Simulation summary

trirutile-type MgBi₂O₆, +2% axial strain in the [001] direction | r2SCAN meta-GGA | calculated band gap Eg 0.00 eV [experimental value: unstrained MgBi2O6 (trirutile, P42/mnm): band gap 1.66 eV (powder, UV-Vis diffuse reflectance)]
CuAl (space group Pm-3m) | BEEF-vdW | density of states within about 0.2 eV of the Fermi energy 0.349 states/eV per atom | ⟨vF⟩ 9.006 10⁵ m/s